DFT (r2SCAN) gives Al5 Ge1 Se4 (P-3m1) an E_form of -0.6 eV atom⁻¹.
r2SCAN with spin-orbit coupling predicts that Po2 S11 Se11 W12 (P3) has a Rashba contribution to the spin texture at the conduction band edge (r2SCAN) of 0.00 % and a valence-band-edge valley splitting calculated with r²SCAN of 0.000 meV.
r2SCAN+rVV10 gives Mg8Hg3NbTe12 (P1) a modulus of elasticity in shear of 10 GPa and a Young's modulus E of 28 GPa.
r2SCAN+U (on a learned potential's structures, which DFT didn't relax again where its forces were small, with any size correction from that potential's own relaxations) predicts that inverse spinel NiAl2O4 (Imma) (ion: O, by: vacancy, directions: 1) (remark: here with no correction for the supercell's size) has a V_O hopping barrier E_mig for the easiest percolating pathway of 1.54 eV.
hybrid DFT (HSE06) predicts that In4 S1 Se5 (Imm2) has a calculated band-gap energy of 0.8 eV.
DFT (r2SCAN) predicts that a Cl32 Cs15 Cu1 I16 Pd8(101) slab (Cm) has a surface energy per unit area of 0.1 J m⁻².
DFT (r2SCAN) gives a Fe1 Nb1 Sn1(11-21) slab (P-62m) a surface energy per unit area of 1.3 J m⁻².
DFT (r2SCAN) gives KAsF6 (R-3) a V/N of 14 A^3/atom. Experimentally, KAsF6 (R-3) has a volume of 14.17 Å³/atom (291 K, diffraction).
DFT (r2SCAN) predicts that beta-Ag2MoO4 has a V/N of 14 A^3/atom. Experiment gives it a volume of 14.45 Å³/atom (298 K, diffraction).
hybrid DFT (HSE06) gives Ge1 In2 N4 Zn1 (I-42m) a calculated band-gap energy of 1.5 eV.
r2SCAN+rVV10 gives Ta49As6Se17 (Pm) a modulus of elasticity in shear of 63 GPa and a Young's modulus E of 157 GPa.
r2SCAN+rVV10 gives Au1 B1 O3 (P2_1/m) a V/N of 12 A^3/atom.